PBEsol gives GeSb2Te4 (I-4m2) an energy of formation of 0.0 eV per atom. In the lab, GeSb2Te4 (layered tetradymite-like, R-3m) shows a formation enthalpy of -79.14 kJ/mol (298 K, silver-saturated, extrapolated from 455-505 K, EMF of galvanic cells). HSE06 gives TaPd3 (Pmmn) an energy of formation of -0.6 eV per atom. In experiments on TaPd3 (I4/mmm), the formation enthalpy is -144.4 kJ/mol (direct synthesis calorimetry at 1473 K). PBEsol predicts that Ag3TlHfS4 (P-43m) has a bulk modulus of 42 GPa. r2SCAN+D3(BJ) predicts that Nb2WMoSe8 (Pmm2) (+1.5% [100] uniaxial strain) has a longest distance from Nb to its first shell of neighbours of 2.586 Å and a mean transverse strain of -0.311 %. PBEsol predicts that Cd2SnSe3S (Cm) (Cm ordering, 50% unlike pairs) has an energy of formation of -0.4 eV per atom. HSE06 predicts that Mg2CdZnS4 (P3m1) (P3m1 ordering, 40% unlike pairs) has an energy relative to the P3m1 order with 20% unlike pairs of 0.005 meV/atom. HSE06+D3 gives InSiTe3 (P-31m) (-0.5% biaxial strain in the (0001) plane) a strain normal to the (0001) plane of 0.401 %. r²SCAN predicts that LuBr3 (P6_3/m) has an elastic constant C33 of 90.14 GPa, an elastic constant C44 of 8.18 GPa, a Poisson's ratio (Hill average) of 0.195, a longitudinal speed of sound in a polycrystal of 2.099 km/s, a transverse speed of sound in a polycrystal of 1.292 km/s and an elastic Debye temperature of 130.0 K. PBEsol predicts that Ca2In (Pnma) has a volume of 31 Å³ per atom. When Ca2In (Pnma) is measured, the volume is 32.53 Å³/atom (diffraction). PBEsol predicts that TaWMo2C4 (P3m1) has a calculated band gap of 0.0 eV. PBEsol predicts that Mg3VNi4 (R-3m) has an energy of formation of -0.1 eV per atom. r2SCAN+D4 gives C3Te2 (Cmce) a calculated band gap of 0.6 eV. r²SCAN predicts that NaNiTi2F11 (C2/m) has a net moment of 0.1 μB per atom. r2SCAN+D3(BJ) gives AlSbSe2Te (P3m1) a density of states within about 0.2 eV of the Fermi level of 0.031 states/eV per atom, a shear modulus (Hill average) of 19.06 GPa, a Young's modulus (Hill average) of 49.01 GPa, an elastic constant C11 of 87.69 GPa, an elastic constant C12 of 35.36 GPa and an elastic constant C13 of 15.51 GPa. WC predicts that La4SeS4 (C2/m) has a calculated band gap of 0.0 eV. PET-OMat-S (machine-learned potential) predicts that CoPdSi4 (P4/mmm) has a lowest optical phonon at the zone centre (negative if imaginary) of 128.1 cm⁻¹. AK13 predicts that Li2GeTe3 (P1) has a hole mass (harmonic mean over directions) of 1.193 m_e. r2SCAN-L gives Cu2ZnSi2 (C2/m) a density of states within about 0.2 eV of the Fermi level of 0.297 states/eV per atom. rev-vdW-DF2 gives Al3TeSe2 (C2/m) a calculated smallest direct gap of 1.658 eV. r²SCAN gives Sn4GeSi3 (Cm) a volume of 27 Å³ per atom. MACE-MPA-0 (machine-learned potential) predicts that MnNi5 (Cmmm) has a shear modulus (Hill average) of 91.12 GPa, a Young's modulus (Hill average) of 234.6 GPa, a Poisson's ratio (Hill average) of 0.287, a longitudinal speed of sound in a polycrystal of 5.969 km/s, a transverse speed of sound in a polycrystal of 3.262 km/s and an elastic Debye temperature of 483.2 K. PBEsol0 gives RbRuF6 (R-3m) a volume of 16 Å³ per atom. WC predicts that TiSSe (I2_12_12_1) has a mean electron mass of 1.31 electron masses. HSE12 predicts that Mg5MnPt6 (Immm) (remark: not the ground state) has a net moment of 0.4 μB per atom. optPBE-vdW gives C6H16CoN10O8 (P-1) a largest spin moment on one atom of 2.638 μB. r²SCAN gives Pd5ZnBi (P4/mmm) ((001) biaxial strain, ε = +2%) a volume of 17 Å³ per atom. PET-MAD-S 1.6+D3(BJ) (machine-learned potential) predicts that Ti3PtS8 (R-3m) (3 GPa) has a volume of 18 Å³ per atom. HISS gives Ta3CrAl2C2 (P3m1) (+1% biaxial strain in the (0001) plane) a calculated band gap of 0.0 eV. HSE06 gives Cd3SnSi2O8 (C2/m) a calculated smallest direct gap of 2.865 eV and a median energy of the optical transitions of 8.994 eV. WC predicts that L10-ordered FeAu has a density of states within about 0.2 eV of the Fermi level of 0.894 states/eV per atom, a spin polarisation near the Fermi level of -74.46 % and a largest spin moment on one atom of 2.782 μB. Measurements on FeAu (P4/mmm) find an ordered moment of 2.5 μB (film, for Fe). r²SCAN gives Hf6CoSe2 (P-62m) (+2.4% [1-100] uniaxial strain) a volume of 19 Å³ per atom. HSE06 predicts that LiScRhSb (F-43m) has a mean electron mass of 0.41 electron masses.